Calculated properties

| Compound | Space group | Case | Functional | Remark | Result | observed |
|---|---|---|---|---|---|---|
| Mg2TiIr5B2 | P4/mbm | Ag substituting for Ir (4-fold site), 1 in 20 | r²SCAN+SOC | - | N(E) within ~0.4 eV of EF 0.194 states/eV per atom | - |
| InAlOs₂O₈ | P-1 | - | SCAN+rVV10 | doubtful: it includes the strain energy of another functional's geometry | ΔEf -1.69 eV/atom | - |
| Ir₂BaAs₂ | I4/mmm | - | MACE-MPA-0 (machine-learned potential) | - | V/N 22.1 A^3/atom | - |
| CuAgCs₂Br₆ | I4/mmm | - | r2SCAN | - | theoretical widest DOS gap near the Fermi level EF 2.473 eV; theoretical E_gap (HOMO-LUMO) 0.129 eV | - |
| InZnCsP₂ | C2/m | - | PBEsol | - | average electron effective mass 0.36 m0 | - |
| chalcopyrite CdSiAs₂ | - | substitutional Nb impurity at the Cd site (NbCd), site fraction 1/10 | PBEsol+DMFT | - | maximum dynamically screened moment of a d shell in the paramagnetic state 1.579 μB; largest instantaneous d-electron local moment 2.143 μB | - |
| YRhBi2 | P4/nmm | neutral Y vacancy, 32-atom cell, from the pure elements | PBEsol | doubtful | formation energy E_f 2.94 eV | - |
| Hf₈C₃As₂N₃ | P-3m1 | - | PET-MAD-S 1.6 (machine-learned potential) | - | incompressibility 197 GPa | - |
| PtSrBaSi | R3m | (11-20)-oriented surface, t_film = 10.7 Å | r2SCAN | - | γ_surf 0.61 J m⁻² | - |
| rock-salt YN | Fm-3m | - | DD-RSH-CAM | - | theoretical widest DOS gap near the Fermi level EF 1.132 eV; theoretical E_gap (HOMO-LUMO) 1.132 eV | band gap 1.5 eV |
| CaAg2Ge2 | I4/mmm | neutral Ge-on-Ag antisite, 25-atom cell | rSCAN | - | N(E) within ~0.4 eV of EF 0.255 states/eV per atom | - |
| TaYO₄ | I4₁md | (100)-oriented surface, t_film = 10.4 Å | HSE06 | - | theoretical smallest direct gap 4.461 eV | bulk TaYO4 (C2/c): optical gap 5.0 eV (single crystal, absorption edge from Tauc plots of polarized transmittance) |